DFT results

When TiO2 (anatase, I41/amd) is measured, the hole mass is 0.8 m_e (298 K). DFT (r2SCAN) predicts that titanium dioxide in P42/nmc, no. 137 (remark: doubtful) has a hole conductivity effective mass (directional harmonic mean) of 1.260 m0.

PET-OMat-S+D3(BJ) (machine-learned potential) predicts that La3ReO8 in Cmcm, no. 63 ([010], [100] shear strain component = +3.38%) has an energy relative to the unstrained structure of 3.506 meV/atom and a shear stress component of 2.362 GPa.

PET-OMat-S (machine-learned potential) predicts that EuPd2Ge2 in P4/nmm, no. 129 has a stiffness matrix element C44 of 33.45 GPa, a polycrystalline Poisson's ratio ν (Hill average) of 0.379, a longitudinal acoustic velocity (polycrystalline average) of 3.748 km s⁻¹, an isotropic aggregate V_S of 1.652 km s⁻¹ and an elastic-constant Debye temperature T_D of 205.8 K.

DFT (LDA) gives TaMo3N2 in C2/m, no. 12 a ΔE_f of -0.73 eV/atom.

In experiments on unstrained Al2O3 (α (corundum), R-3c), the band gap is 9.0 eV (approximate value). DFT (r2SCAN) gives θ-alumina in C2/m, no. 12 (under biaxial strain of -2% in the (001) plane) a calculated smallest direct gap of 6.061 eV.

PBE+U predicts that Eu7Co4InGe12 in P4/m, no. 83 has a lattice parameter a of 10.64 angstrom and a c of 4.445 angstrom.

DFT (PBEsol) gives a 2D form of ScGe2SbS5 (+0.5% in-plane biaxial strain) an average electron effective mass of 2.56 m0.

PET-MAD-S 1.6 (machine-learned potential) predicts that ordered In0.125Al0.875N in P4/mmm, no. 123 (under biaxial strain of +1% in the (001) plane) has an energy relative to the unstrained structure of 2.272 meV/atom and an average in-plane stress (tensile positive) of 4.003 GPa.

rigid-ion Morse (force field) gives ZrSi2O6 in C222, no. 21 (under biaxial strain of +2.4% in the (001) plane) an average volume per atom of 17.9 A^3/atom.

DFT (PBE) predicts that a sheet of ScAlO3 has a lowest Γ-point phonon frequency excluding acoustic modes (imaginary reported as negative) of -47.27 1/cm.

PET-OMat-S (machine-learned potential) gives RbYMo2O6 in P4/mmm, no. 123 a bulk modulus of 155 GPa.

DFT (PBEsol) gives YLuO3 in P21/m, no. 11 (using the LaLuO3 cell parameters) a calculated VBM–CBM gap of 3.82 eV.

DFT (PBEsol) predicts that AgH2N in I-4, no. 82 (at 2 GPa) has an average DOS within approximately ±0.4 eV of the Fermi level of 0.037 states/eV per atom.

Experiment gives PdLi (Pm-3m) a volume of 13.19 Å³/atom (diffraction). MACE-MPA-0 (machine-learned potential) gives CsCl-type PdLi in Pm-3m, no. 221 an average volume per atom of 13.5 A^3/atom.

DFT (LDA) gives BaSrZrHfO6 in Pmmm a ΔE_f of -3.73 eV/atom.

HSE06@PBE predicts that a 2D form of PbZrBr6 (+3% in-plane biaxial strain) has a VBM depth below vacuum of 7.73 eV.